Simulation summary

Task: estimate the PBE+D3 result for the calcium copper oxide Ca2CuO3 in Immm.
Answer: Cu spin magnetic moment ms 0.26 Bohr magnetons
Experiment gives it an ordered moment of 0.09 μB (quasi one-dimensional corner-sharing Cu-O chain structure, single crystal, for Cu, zero-field muon spin relaxation).